[DFT (PBEsol)] Ti2Pt2Ag2InAl (P-4m2): atomic volume = 16 Å^3/atom
[hybrid DFT (HSE06)] GaAlIn2PAs3 (Pmm2): atomic volume = 25 Å^3/atom
[SevenNet-l3i5 (machine-learned potential)] ZrPt2Ni (P4/mmm): atomic volume = 16 Å^3/atom
[HISS] Al2B3As3Sb2 (Imm2), at 8 GPa: atomic volume = 18 Å^3/atom
[optB88-vdW] VTaGe4 (C2/m): atomic volume = 16 Å^3/atom
[r2SCAN+SOC] CsZnTlCl4 (I4mm): atomic volume = 30 Å^3/atom
[DFT (PBEsol)] Ta2Sn (I4/mmm): atomic volume = 19 Å^3/atom
[hybrid DFT (HSE06)] Mg2Zn3Se4Te (R3m), -1.2% uniaxial strain along [1-100]: atomic volume = 26 Å^3/atom
[hybrid DFT (HSE06)] WMoPt4 (P4/mmm): atomic volume = 15 Å^3/atom
[PET-OMat-S+D3(BJ) (machine-learned potential)] tetragonal ZrO2: atomic volume = 11 Å^3/atom; vs observed: volume = 11.16 Å³/atom (diffraction)
[GFN1-xTB (tight binding)] Ti3C2N (P-3m1): atomic volume = 10 Å^3/atom
[HISS] ZnGeO3 (P-1): atomic volume = 14 Å^3/atom
[PBEsol+D3] cubic AlP, +2% uniaxial strain along [110]: atomic volume = 20 Å^3/atom
[hybrid DFT (HSE06)] Fe2CoPt6Ni3 (C2/m): atomic volume = 14 Å^3/atom
[BEEF-vdW] PbZn3Se2Te2 (Pm): atomic volume = 30 Å^3/atom
[hybrid DFT (HSE06)] Mg2Cd2Zn2SeS5 (P1): atomic volume = 23 Å^3/atom
[TM] AcAgOTe (P4/nmm): atomic volume = 23 Å^3/atom
[DFT (r2SCAN)] Mg3CdPt4In4 (P-43m): atomic volume = 21 Å^3/atom
[DFT (r2SCAN)] Lu2Se3 (R-3c): atomic volume = 27 Å^3/atom
[DFT (PBEsol)] Ni4Ag4Ge (I4/mmm): atomic volume = 14 Å^3/atom
[AM05] InGaNBi (P3m1): atomic volume = 23 Å^3/atom
[hybrid DFT (HSE06)] Ag2CdSiSe2Te2 (C2): atomic volume = 29 Å^3/atom
[DFT (PBEsol)] SrAg (R-3m): atomic volume = 35 Å^3/atom; vs observed: SrAg (Pnma): volume = 31.59 Å³/atom (diffraction)
[DFT (PBEsol)] MgLaCu2 (P6_3/mmc): atomic volume = 20 Å^3/atom